crystal, space group, case, method, remark, result, lab value
cubic Ga2LiPt, Fm-3m, -, DFT-PBEsol, -, volume 14.2 Å3/atom, volume 13.87 Å³/atom (diffraction)
CdAs2O6, P-31m, -, DFT (LDA), -, volume 11.0 Å3/atom, "volume 10.91 Å³/atom (293 K, diffraction)"
alpha-AlF3, R-3c, -, DFT-PBEsol, -, volume 11.1 Å3/atom, volume 10.92 Å³/atom (diffraction)
rhombohedral CoNiO2, R-3m, at the lattice parameters of PtCoO2, revPBE, -, magnetic moment per atom 0.20 μB/atom, -
rhombohedral H2NbO6Ta, R3, -, PBE+U, -, volume 9.2 Å3/atom, -
rhombohedral HfMoNa2O6, R3, -, DFT-PBEsol, doubtful, me* 0.59 m₀, -
hexagonal cadmium(II) sulfide, P63mc, at the lattice parameters of CdSe, PET-OMAD-S (machine-learned potential), -, compression modulus 32 GPa, unstrained CdS (P63mc): bulk modulus 64.3 GPa
hexagonal N2NbZr, P-6m2, "(0001) biaxial strain, ε∥ = +3%, ε⊥ = 0", DFT (LDA), -, computed bandgap 0.00 eV, -
tetragonal CoCuLa2Sb4, P-4m2, -, SCAN, -, magnetic moment per atom 0.24 μB/atom, -
tetragonal Cu2O4SnZn, P4mm, at 1 GPa, r2SCAN+D3(BJ), -, volume 13.2 Å3/atom, -
rhombohedral ordered CdS0.5Se0.5, R3m, at 3 GPa, HSE06@PBE, -, computed bandgap 1.52 eV, -
MgZnAl4O8, F-43m, -, SevenNet-l3i5 (machine-learned potential), -, Hill shear modulus 94.48 GPa; E_Hill 242.6 GPa; elastic tensor component C11 263.7 GPa; elastic tensor component C12 148.8 GPa; elastic tensor component C44 131.8 GPa; νH 0.284, -
trigonal ordered Hg0.25Zn0.75S, P3m1, ε_biax = +1% in the (10-10) plane, DFT-PBEsol, -, c-axis length 12.96 Å; density 5.217 g/cm3; average nearest-neighbor distance ⟨dNN⟩ 2.354 Å; shortest bond length from Hg to its first coordination sphere 2.510 Å; first-shell Hg bond distance (max.) 2.518 Å; strain along the (10-10) plane normal -0.947 %, -
trigonal CdS3Sn2, P-3m1, -, DFT-PBE, -, computed lowest direct bandgap 0.274 eV, -
Pt2Zn3, P63/mmc, -, DFT-PBEsol, -, compression modulus 125 GPa, -
Al2GaIn3Se6, -, two-dimensional (2D) nanosheet, WC, -, computed bandgap 1.76 eV, -
indium(II) sulfide, -, "two-dimensional (2D) nanosheet, uniaxial ε = -2.4% along the shortest lattice translation", CHGNet 0.3.0 (machine-learned potential), -, strain energy per atom 1.104 meV atom⁻¹; 2D uniaxial stress σ (positive in tension) -0.407 N/m, -
tetragonal AlGaN5Sc3, I4mm, ε_biax = -1.5% in the (001) plane, MACE-MPA-0+D3(BJ) (machine-learned potential), -, volume 10.3 Å3/atom, -
monoclinic MgO4SnZn2, Cm, -, HSE06@PBE, -, computed bandgap 2.01 eV, -
cubic trilithium arsenide, Fm-3m, -, DFT-PBEsol, -, Hill shear modulus 33.64 GPa; E_Hill 79.11 GPa; elastic tensor component C11 59.81 GPa; elastic tensor component C12 31.09 GPa; elastic tensor component C44 58.77 GPa, -
tetragonal lithium zinc antimonide, P4/nmm, ε_biax = +0.5% in the (100) plane, rev-vdW-DF2, -, volume 21.5 Å3/atom, -
orthorhombic CoGeMgO4, Imma, ε_biax = +0.5% in the (010) plane, MACE-MPA-0 (machine-learned potential), -, volume 10.9 Å3/atom, -
tetragonal BST 50/50, I4mm, ε_biax = +2.4% in the (001) plane, MACE-MPA-0 (machine-learned potential), -, strain energy per atom 12.40 meV atom⁻¹; half-trace of the in-plane stress tensor (compression negative) 6.326 GPa, -
ferrous selenide, -, "two-dimensional (2D) nanosheet, -1.6% in-plane biaxial strain", DFT-PBEsol, doubtful, work function 4.31 eV, -
orthorhombic NiPtW2, Pmm2, -, SCAN, -, density of states N(E) averaged over approximately EF ± 0.2 eV 0.649 states/eV per atom; average vF 3.934 10⁵ m/s, -
rhombohedral KNbO3, R3m, at 4 GPa, SevenNet-0 (machine-learned potential), -, volume 13.2 Å3/atom, KNbO3 (P4mm) at ambient pressure: volume 12.98 Å³/atom (diffraction)
rhombohedral lutetium scandium oxide, R3m, -, DFT-PBE, -, volume 13.4 Å3/atom, -
rhombohedral GaInS3, R32, -, DFT-PBEsol, -, me* 0.07 m₀, -
monoclinic Ge4S2SeTe, Pm, ε_biax = +1% in the (001) plane, DFT (LDA), -, strain energy per atom 1.184 meV atom⁻¹; half-trace of the in-plane stress tensor (compression negative) 1.035 GPa, -
NbTe4W, -, "two-dimensional (2D) nanosheet, +4% in-plane biaxial strain", DFT-PBEsol, -, work function 5.06 eV, -
monoclinic Hf2Mo3N8Ti3, Pm, -, SevenNet-l3i5 (machine-learned potential), -, volume 10.8 Å3/atom, -
stannous oxide, -, "two-dimensional (2D) nanosheet, +1% in-plane biaxial strain", SevenNet-0 (machine-learned potential), without LO-TO splitting, top zone-centre optical mode 390 1/cm, -